formula; symmetry; system; experimental value; functional; remark; result
Y3Sc2InN6; P2/m; -; -; PET-MAD-S 1.6 (machine-learned potential); -; volume 13.4 Å³/atom
CdMg4S2Se3; R3m; -; -; r2SCAN meta-GGA; -; lowest optical phonon at the zone centre (negative if imaginary) 33.76 cm⁻¹
Ni2Al; Cmc21; at 2.5 GPa; -; DFT (PBEsol); without LO-TO splitting; top optical phonon 380 cm-1
SrMgZn2Ge2; P-3m1; under biaxial strain of -2.4% in the (0001) plane, other dimensions fixed; -; r2SCAN meta-GGA; -; "mean distance to the nearest neighbour 2.626 Å; shortest distance from Zn to its first shell of neighbours 2.430 Å; longest distance from Zn to its first shell of neighbours 2.430 Å"
Cd2HgZn3O6; P3m1; on the lattice of Mg2HgZn3O6; -; MACE-MPA-0 (machine-learned potential); without LO-TO splitting; top optical phonon 629 cm-1
Zr2NiSb; Amm2; -; -; r2SCAN meta-GGA; -; "density 7.614 g/cm³; mean distance to the nearest neighbour 2.644 Å; lattice constant a 3.885 Å; lattice constant b 3.864 Å; lattice constant c 10.54 Å; mean distance from the Zr site to its first shell of neighbours 2.873 Å"
hexagonal GaTe; -; [1-100] axis strained uniaxially by +2.4%; -; r2SCAN+D3(BJ); -; mean transverse strain -0.514 %
Nb4RuAlN2; P-6m2; -; -; DFT (PBEsol); -; "lowest optical phonon at the zone centre (negative if imaginary) 62.03 cm⁻¹; resistivity from phonons at 300 K (in the basal plane) 47.62 μΩ cm; resistivity from phonons at 300 K (along c) 164.0 μΩ cm; electron-phonon coupling constant λ 0.748; electrons' mean free path at 300 K 2.805 nm"
SnPbSSe; Cm; -; -; DFT-LDA; -; energy of formation -0.49 eV/atom
La2Al2O2Se3S; Pmc21; -; -; r2SCAN meta-GGA; -; lowest optical phonon at the zone centre (negative if imaginary) 62.22 cm⁻¹
CaLiAl; P-62m; constrained to the CaMgAl lattice; -; HSE06 hybrid DFT; -; calculated band gap 0.00 eV
Ca4MgZnO6; C2/m; -; -; HSE06 hybrid DFT; -; bulk modulus 130 GPa
Be2Au; Fd-3m; -; -; N12; -; density of states within about 0.2 eV of the Fermi level 0.131 states/eV per atom
AlB3P4; Cm; -; -; r2SCAN meta-GGA; -; volume 13.8 Å³/atom
B2NP; P-4m2; -; -; DFT (PBEsol); -; volume 8.6 Å³/atom
3R β-CuCNS; R3m; -; CuCNS (Pbca): volume = 16.53 Å³/atom (diffraction); r2SCAN meta-GGA; -; volume 17.0 Å³/atom